Computed values

Bi2TlO4F [C2/m]
functional: RPA@r²SCAN
remark: doubtful: it includes the strain energy of another functional's geometry
ΔEf: -1.3 eV per atom

MgZn3Se2Te2 [Pm], on the lattice of CdZn3Se2Te2
functional: GGA-PBEsol
lowest zone-centre optic mode frequency (negative when imaginary): 42.88 1/cm

TiVN [P4/mmm]
functional: GGA-PBEsol
remark: without LO-TO splitting
highest-frequency Γ mode without LO–TO splitting: 661 1/cm

MgAgP [P4/nmm]
functional: GGA-PBEsol
polycrystalline shear modulus in the Voigt-Reuss-Hill approximation: 36.47 GPa
E_VRH: 96.16 GPa
c11: 139.3 GPa
c12: 45.39 GPa
c13: 71.90 GPa
c33: 142.7 GPa

BiNbO4 [C2/c], +1% biaxial strain in the (001) plane
functional: r²SCAN
computed band gap: 3.0 eV
experimental value: unstrained BiNbO4 (Pnna): band gap 3.08 eV (powder, diffuse reflectance)

VNi [P4/nmm]
functional: WC
density of states N(E) averaged over approximately EF ± 0.4 eV: 0.957 states/eV per atom

RhAgTe4 [P2/m]
functional: AM05
density of states N(E) averaged over approximately EF ± 0.4 eV: 0.401 states/eV per atom

CsNaHgS2 [I-4m2]
functional: AFQMC
crystal binding energy relative to isolated atoms: 2.629 eV per atom

TaMo7 [Cmmm]
functional: r²SCAN
density of states N(E) averaged over approximately EF ± 0.2 eV: 0.534 states/eV per atom

Ge2Sn4SiC [Amm2]
functional: r²SCAN+D3(BJ)-ATM
volume: 25 Å³/atom

Mo2WAl9 [Fmmm]
functional: r²SCAN
remark: without LO-TO splitting
highest-frequency Γ mode without LO–TO splitting: 426 1/cm

Mg2CdZnSe4 [R3m]
functional: PBEsol+D3(BJ)
hole effective mass (harmonic mean over directions): 0.555 m_0